Q: What does PET-MAD-S 1.6 (machine-learned potential) give for HfZrB4 (space group Immm, No. 71)?
A: The formation enthalpy is -1.08 eV atom⁻¹.

Q: What does HSE06@PBE give for the (110) facet of CsTlClBr (space group P4mm, No. 99) (d_slab = 10.3 Å)?
A: The calculated lowest direct bandgap is 3.964 eV.

Task: estimate the PET-OMat-S (machine-learned potential) result for the (001) facet of YbSi (space group Cmcm, No. 63) (d_slab = 5.8 Å).
Answer: E_surf 1.29 J m-2

Task: estimate the PET-OMat-S (machine-learned potential) result for LaCe7 (space group Fm-3m).
Answer: incompressibility 34 GPa

Task: estimate the RPBE+D3 result for the (010) facet of Na3AlGeSe (space group Ima2, No. 46) (d_slab = 20.6 Å).
Answer: electron affinity 1.98 eV

Q: What does PET-OMAD-S (machine-learned potential) give for WSnS4 (space group Imma, No. 74)?
A: The formation enthalpy is -0.47 eV atom⁻¹.

Q: What does r2SCAN give for sulvanite-type Cu3TaSe4 (space group P-43m, No. 215)?
A: The hole effective mass (harmonic mean over directions) is 0.650 m_0.

Experiment gives bulk TaNO (C2/m) a band gap of 2.03 eV (powder, optical).
Q: What does PBEsol give for the (001) facet of gamma-TaNO (d_slab = 6.4 Å)?
A: The calculated band gap Eg is 1.88 eV.